According to DFT-PBE, YGa4N5 (yttrium gallium nitride) [Immm] has a calculated energy band gap of 0.40 eV.
According to DFT-HSE06, a free-standing 2D crystal of TiNBr has an ionization energy of 6.98 eV.
At the DFT (LDA) level, SiSn [Pmma] (-0.8% biaxial strain in the (001) plane) shows a V/N of 25.4 Å^3/atom.
According to DFT-PBE, Rb5Ag3 intermetallic [P3m1] (lattice parameters set to K5Ag3 values) has a mean nearest-neighbour (NN) spacing of 3.439 Å and a d_avg (Rb site to first-shell neighbours) of 4.118 Å.
According to DFT-PBEsol, AlMoN2 (aluminum molybdenum nitride) [R-3m] has a calculated energy band gap of 0.00 eV.
At the DFT-PBE level, CsCl-type LiAg [Pm-3m] shows a Voigt-Reuss-Hill Poisson ratio ν_VRH of 0.345.
According to MACE-MPA-0 (machine-learned potential), CrSe (chromium selenide) [P63/mmc] (remark: not the ground state) has a V/N of 19.1 Å^3/atom. Experiment gives it a volume of 17.69 Å³/atom (diffraction).
At the DFT (LDA) level, TaGe (tantalum germanide) [P63/mmc] shows a DOS near EF (about ±0.2 eV) of 0.788 states/eV per atom and a ⟨vF⟩ of 4.308 10⁵ m/s.
At the PET-OMAD-S (machine-learned potential) level, W3Ag intermetallic [P2/m] (biaxially strained by +1% in the (010) plane) shows a strain energy of 4.188 meV atom⁻¹ and a mean in-plane normal stress in the tension-positive convention of 4.100 GPa.
At the DFT-r2SCAN level, AlTaO4 (aluminum tantalum oxide) [P-4m2] (remark: doubtful) shows a harmonic average of the effective mass of holes over crystal directions of 1.035 m0.
According to SCAN, Si3C2Ge [P3m1] (at 6 GPa) has a DOS near EF (about ±0.4 eV) of 0.169 states/eV per atom.
According to DFT-r2SCAN, Fe4Ni intermetallic [R-3m] has a V/N of 11.8 Å^3/atom.